Computed values

cubic double perovskite MgSr₂TeO₆ by CHGNet 0.3.0 (machine-learned potential) → atomic volume 12.9 Å³/atom
TiSi₂O₆ in No. 21 by SevenNet-0+D3(BJ) (machine-learned potential) → atomic volume 15.8 Å³/atom
alpha-Bi by MACE-MPA-0 (machine-learned potential) → atomic volume 37.0 Å³/atom [experiment: volume 35.07 Å³/atom (78 K, diffraction)]
RbPb₂I₅ in No. 140, 2 GPa by GGA-PBEsol → atomic volume 34.5 Å³/atom